DFT results

Sr2CaWO6 (P21/c), on the r2SCAN structure / PBE0 / computed least direct gap: 5.46 eV [experimental value: band gap 3.6 eV (powder, diffuse reflectance)]
monoclinic BiP2S7Tl2 (C2/c, no. 15) / DFT-PBE / formation energy: -0.4 eV/atom
orthorhombic Ag2O2Pd (Immm, no. 71) / vdW-DF2 / lattice constant a: 3.150 Å / lattice constant b: 4.684 Å / lattice constant c: 10.572 Å [experimental value: a = 3.008, b = 4.555, c = 9.898 Å (diffraction, on the paper's own axes)]
orthorhombic Cl4Cs2Hg (Pnma, no. 62) / r2SCAN0 / formation energy: -1.7 eV/atom
rhombohedral Cr2O8Sr3 (R-3m, no. 166) / r2SCAN+rVV10 / magnetic moment: 0.2 μB/atom [experimental value: Cr2O8Sr3 (monoclinic, orbitally ordered, C2/c): saturation moment per atom 0.1515 μB (single crystal, in a saturating field, 1.5 K, pulsed high-field magnetisation)]
triclinic K2Mn(SO4)2·2H2O (P-1, no. 2) / SCAN / spin moment of Mn: 4.24 μB
rhombohedral Al2Li3 (R-3m, no. 166) / DFT-HSE06 / volume: 16 Å³/atom
monoclinic Cu2GeS3 (Cc) / DFT-HSE06 / volume: 19 Å³/atom
chalcopyrite AlCuS2 / vdW-DF2 / computed least direct gap: 1.40 eV [experimental value: band gap 3.5 eV (chalcopyrite, 298 K)]
monoclinic Hg3S4Tl2 (C2/c, no. 15), geometry from r2SCAN plus rVV10 nonlocal correlation / G₀W₀@PBE / computed least direct gap: 2.36 eV
orthorhombic O21Pb4Se6V2 (Fdd2, no. 43) / DFT-r2SCAN / volume: 15 Å³/atom [experimental value: volume 15.07 Å³/atom (296 K, diffraction)]
ZnAs2 (P21/c) / vdW-DF3-opt2 / lattice constant a: 9.297 Å / lattice constant b: 7.716 Å / lattice constant c: 8.062 Å / cell angle β: 102.53 degrees [experimental value: a = 9.287, b = 7.691, c = 8.01 Å (X-ray diffraction, on the paper's own axes)]
VCl3 (R-3) / DFT-PBEsol / volume: 23 Å³/atom [experimental value: volume 22.62 Å³/atom (diffraction)]
calcite-type VBO3 (R-3c) / DFT-PBE / formation energy: -2.3 eV/atom
orthorhombic CrK2O4 (Pnma, no. 62) / DFT-r2SCAN / highest phonon at Γ with LO-TO splitting: 994 cm⁻¹
triclinic NaP2S6Yb (P-1, no. 2) / DFT-PBEsol / volume: 22 Å³/atom